First-principles data

Task: estimate the PBEsol result for trigonal Pb5HgS6 [P-3m1, no. 164] (remark: without LO-TO splitting).
Answer: highest zone-center phonon frequency 236 cm-1

Q: What does PBEsol give for orthorhombic Sr2CuS3 [Immm, no. 71] (remark: without LO-TO splitting)?
A: The highest zone-center phonon frequency is 332 cm-1.

Q: What does PBEsol give for tetragonal ZnPt2Ga [I4/mmm, no. 139]?
A: The resistivity times mean free path, ρλ (in the basal plane) is 16.29 10⁻¹⁶ Ω m² and the resistivity times mean free path, ρλ (along c) is 6.745 10⁻¹⁶ Ω m².

Q: What does r²SCAN give for monoclinic hafnia [P2_1/c, no. 14]?
A: The formation energy is -3.80 eV/atom.
In experiments on it, the formation enthalpy is -1145 kJ/mol (298 K, Barin thermochemical tables).

Q: What does QSGW give for rhombohedral zinc hexafluorostannate (ZnSnF6) [R-3, no. 148]?
A: The calculated smallest direct gap is 10.14 eV.

Task: estimate the PBEsol result for orthorhombic La2RuPd [Amm2, no. 38].
Answer: bulk modulus 75 GPa

Q: What does r2SCAN+D3(BJ) give for monoclinic HCFC-31 (CH2ClF) [P2_1, no. 4] (4 GPa)?
A: The lowest optical phonon at the zone centre (negative if imaginary) is 103.7 cm⁻¹.

Task: estimate the PBEsol result for monoclinic Fe3Co2Ni [P2/m, no. 10].
Answer: volume 11.0 Å³/atom

Task: estimate the r²SCAN result for Na2ZnSiTe4 [I-4].
Answer: formation energy -0.62 eV/atom

Task: estimate the LDA result for Li3InAl2Se6 [I-4].
Answer: hole mass (harmonic mean over directions) 0.545 m_e

Task: estimate the r²SCAN result for CsRbK2CuAs2 [R3m] (remark: without LO-TO splitting).
Answer: highest zone-center phonon frequency 324 cm-1

Q: What does vdW-DF2 give for tetragonal ordered AlP0.4As0.6 [I-4m2, no. 119] (remark: without LO-TO splitting)?
A: The highest zone-center phonon frequency is 419 cm-1.

Task: estimate the PET-MAD-S 1.6+D3(BJ) (machine-learned potential) result for trigonal Cd3Hg2Zn3S8 [P3m1, no. 156].
Answer: lowest optical phonon at the zone centre (negative if imaginary) 15.41 cm⁻¹

Task: estimate the HSE06 result for SrCdSi [I-4m2] (remark: without LO-TO splitting).
Answer: highest zone-center phonon frequency 362 cm-1

Task: estimate the PBEsol result for ZnCu3 [Fm-3m] (remark: without LO-TO splitting).
Answer: highest zone-center phonon frequency 232 cm-1

Task: estimate the PBEsol+SOC result for tetragonal LaCoGe [P4/nmm, no. 129].
Answer: net magnetic moment 0.21 μB/atom

Task: estimate the HSE06 result for orthorhombic Sc2CuAl [Amm2, no. 38].
Answer: calculated band gap 0.00 eV

Task: estimate the r2SCAN+SOC result for tetragonal Cu2IrMg [P4/mmm, no. 123].
Answer: calculated band gap 0.00 eV

Q: What does r²SCAN give for rhombohedral Ba2CoGa [R3m, no. 160] (+1% strain along the [11-20] axis, no transverse cell relaxation) (remark: without LO-TO splitting)?
A: The highest zone-center phonon frequency is 181 cm-1.

Q: What does WC give for orthorhombic RhPt2Zn [Cmmm, no. 65] ((001)-plane biaxial strain: -4.5%, cell clamped out of plane)?
A: The density of states within about 0.2 eV of the Fermi level is 0.719 states/eV per atom and the mean Fermi velocity is 5.231 10⁵ m/s.

Task: estimate the HISS result for rhombohedral Pb3SnSe4 [R-3m, no. 166] (biaxially strained by -3% in the (0001) plane).
Answer: calculated band gap 0.00 eV

Q: What does PBEsol0 give for Ga3Al2PAs4 [R3m] (-2.4% uniaxial strain along [11-20])?
A: The calculated band gap is 2.35 eV.

Task: estimate the r²SCAN result for BaScS2F [P4/mmm].
Answer: mean electron effective mass 0.39 m_e

Q: What does optB88-vdW give for tetragonal BaPdGa [P4/nmm, no. 129]?
A: The density of states within about 0.2 eV of the Fermi level is 0.704 states/eV per atom.

Task: estimate the HSE06 result for trigonal BaLuCu2Ge2 [P-3m1, no. 164] (remark: doubtful: it includes the strain energy of another functional's geometry).
Answer: formation energy -0.58 eV/atom

Task: estimate the TM result for tetragonal NbIn2 [P4/mmm, no. 123].
Answer: volume 21.1 Å³/atom

Q: What does PET-OMat-S (machine-learned potential) give for tetragonal Be2Cd3Te5 [I-4m2, no. 119]?
A: The shear modulus (Hill average) is 18.65 GPa, the Young's modulus (Hill average) is 48.83 GPa, the elastic constant C11 is 69.44 GPa, the elastic constant C12 is 20.66 GPa, the elastic constant C13 is 35.10 GPa and the elastic constant C33 is 64.65 GPa.

Task: estimate the PET-OMat-S (machine-learned potential) result for trigonal NiCu3Al2 [P-3m1, no. 164].
Answer: volume 12.7 Å³/atom

Q: What does r2SCAN+D3(BJ) give for trigonal ordered CrS1.5Se0.5 [P3m1, no. 156] (2 GPa)?
A: The volume is 16.2 Å³/atom.

Q: What does PBEsol give for tetragonal Mg2Zr2Au2AgZn [P-4m2, no. 115]?
A: The bulk modulus is 115 GPa.

Q: What does M06-SX give for hexagonal AgCuAl2O4 [P-6m2, no. 187]?
A: The calculated smallest direct gap is 3.879 eV.

Task: estimate the r²SCAN result for tetragonal Ti2Rh [I4/mmm, no. 139].
Answer: density of states within about 0.2 eV of the Fermi level 0.433 states/eV per atom and mean Fermi velocity 4.308 10⁵ m/s